When LaRhGe3 [I4mm] is calculated with r²SCAN, the unit-cell parameter a is 4.436 angstrom and the unit cell dimension c is 10.08 angstrom. In experiments on it, a = 4.42, c = 10.046 Å (300 K, neutron powder diffraction).
When a neutral chlorine monovacancy (V_Cl) (site 1 of 2) in ordered RuCl1.5Br1.5 [Amm2] (supercell size: 32 atoms, reference: pure elements) is calculated with LDA (remark: doubtful: it includes the strain energy of another functional's geometry), the formation energy is 3.05 eV.
We ran PBE on the (100) B3Al2As5 surface [C2] (film 8.2 angstroms in thickness) and found that its E_vac − E_CBM is 3.85 eV.
We ran PBE on neutral antisite aluminum on the indium sublattice (Al_In) in CdInAlO4 [R3m] (supercell size: 28 atoms, reference: pure elements) (remark: doubtful: it includes the strain energy of another functional's geometry) and found that its formation energy is -2.92 eV.
We ran PBEsol on L10 PdAu [P4/mmm] (remark: doubtful) and found that its density of states within about 0.4 eV of the Fermi energy is 0.755 states/eV per atom.
We ran LDA on the (001) B1 RbCl surface (film 9.8 angstroms in thickness) and found that its calculated VBM–CBM gap is 4.61 eV. In experiments on bulk RbCl (Fm-3m), the band gap is 8.3 eV.
We ran PBE on frohbergite (FeTe2) (remark: doubtful: the gap is so narrow that the bands may be crossed or inverted) and found that its calculated VBM–CBM gap is 0.14 eV. As measured, it has a band gap of 0.35 eV (electrical transport).
When zincblende CdSe is calculated with LDA, the cell volume per atom is 27.4 Å³/atom. Measurements on CdSe (P63mc) find a volume of 28.05 Å³/atom (diffraction).
When a neutral Ga vacancy in MgCdInGa3O8 [R3m] (28-atom cell) is calculated with PBEsol, the net μ_spin per cell is 3.001 μ_B and the largest atomic spin magnetic moment is 0.548 μ_B.
We ran r2SCANh on MnNiZn2Te4 [Pmm2] (biaxially strained by +2% in the (001) plane (tetragonal {001})) (remark: doubtful) and found that its calculated HOMO-LUMO energy gap ΔEHL is 0.000 eV and its largest atomic spin magnetic moment is 4.401 μ_B.
When a magnesium atom occupying a zinc lattice site (Mg_Zn) (next to 4 S) in ordered Cd0.25Zn0.75S0.75Se0.25 [P3m1] ((0001) biaxial strain ε∥ = +3% (ordered-cell indexing), 1 of 12 sublattice sites) is calculated with SevenNet-0 (machine-learned potential), the substitutional energy is -1.27 eV.
We ran PBEsol on the (100) RuCoNiCu surface [I-4m2] (film 3.6 angstroms in thickness) and found that its E_vac − E_CBM is 4.80 eV.
We ran PBEsol on BaCr2As2 [I4/mmm] (remark: not the ground state) and found that its density of states within about 0.4 eV of the Fermi energy is 0.923 states/eV per atom, its degree of spin polarisation around EF is 7.19 % and its largest atomic spin magnetic moment is 1.701 μ_B. Experiment gives BaCr2As2 (I4/mmm) an ordered moment of 1.88 μB (for Cr, at 2 K, by neutron diffraction, on a powder).
We ran PBEsol on a carbon atom occupying a nitrogen lattice site (C_N) (site 7 of 8) in ordered Ge0.5Si2.5N4 [Pm] (1-in-16 replacement) and found that its substitutional energy is 3.73 eV.
We ran PBE on the (001) ordered Rb0.5Li0.5F surface [C2/c] (film 3.9 angstroms in thickness) (remark: doubtful: it includes the strain energy of another functional's geometry) and found that its surface energy γ is 0.46 J m-2.
We ran PBE on TiN (remark: doubtful: it includes the strain energy of another functional's geometry) and found that its ΔHf is -1.72 eV/atom. In the lab, it shows a formation enthalpy of -80 kcal/mol, or -1.73 eV/atom (298 K).
When the (001) ordered Ge0.25Si0.75 surface [P2/m] (H-terminated 6.7 Å slab) is calculated with PBE0@PBE, the E_vac − E_CBM is 2.94 eV.
We ran PBE on a manganese atom occupying a scandium lattice site (Mn_Sc) in BaSc4Si3 [P4/mmm] (12.5% Mn doping) and found that its density of states within about 0.4 eV of the Fermi energy is 0.825 states/eV per atom, its degree of spin polarisation around EF is 0.26 %, its net μ_spin per cell is 2.941 μ_B and its largest atomic spin magnetic moment is 3.640 μ_B.
When In3AlGa2S2Se4 [Cm] is calculated with PBE+D3(BJ), the ΔHf is -0.55 eV/atom.
We ran PBEsol on a neutral Si vacancy in Mn2FeSi [Fm-3m] (32-atom cell) (remark: not the ground state) and found that its mean outward displacement of first-shell atoms from the defect site is -0.090 angstrom and its largest displacement magnitude among host-lattice atoms is 0.090 angstrom.
When the (100) Zn2CdO3 surface [Cmc2_1] (film 15.4 angstroms in thickness) is calculated with r2SCAN+D4 (remark: doubtful: it includes the strain energy of another functional's geometry), the surface energy γ is 1.18 J m-2.
We ran PET-OMAD-S (machine-learned potential) on HfTiTaN3 [P3m1] and found that its ΔHf is -1.67 eV/atom.
We ran PBE on a (110) film of TaC (≈9 Å thick, Ta → Hf substitution at the outermost Ta sites) and found that its work function is 3.37 eV.
When a bismuth atom occupying a germanium lattice site (Bi_Ge) in GeSi5 [P-3m1] (1-in-6 replacement) is calculated with PET-OMAD-S (machine-learned potential), the substitutional energy is 1.57 eV.
When the (100) Ti2Mo2CN surface [I-4m2] (film 8.4 angstroms in thickness) is calculated with PBEsol, the work function is 3.97 eV.
We ran PBE on rocksalt PbSe [Fm-3m] and found that its ΔHf is -0.57 eV/atom. Measurements on it find a formation enthalpy of -99.6 kJ/mol.
We ran r2SCAN+rVV10 on Al7SnSe6S2 [Cm] (middle pair) (remark: doubtful: it includes the strain energy of another functional's geometry) and found that its energy change ΔE on forming the pair from isolated defects is -0.278 eV.
When TiGeO4 [Cmmm] is calculated with r²SCAN, the cell volume per atom is 9.9 Å³/atom.
When In2GaAl3N6 [P3m1] is calculated with HSE06, the calculated largest eigenvalue gap in the neighborhood of the Fermi level is 1.989 eV and the calculated HOMO-LUMO energy gap ΔEHL is 1.989 eV.
We ran PBEsol0 on a neutral Ru vacancy in marcasite-type RuAs2 [Pnnm] (24-atom cell) (remark: doubtful) and found that its calculated largest eigenvalue gap in the neighborhood of the Fermi level is 0.806 eV. Measurements on undoped RuAs2 (Pnnm) find a band gap of 0.8 eV.
We ran PBE+D3(BJ) on a sheet of HfSeTe [P3m1] (3 layers) and found that its mean NN distance is 2.734 angstrom, its geometric thickness (center to center of the outermost atoms) is 16.16 angstrom and its average spacing between adjacent layers is 6.391 angstrom.
When a sheet of 2H-WTe2 [P63/mmc] (2 layers) is calculated with vdW-DF-cx, the VBM depth below vacuum is 4.79 eV.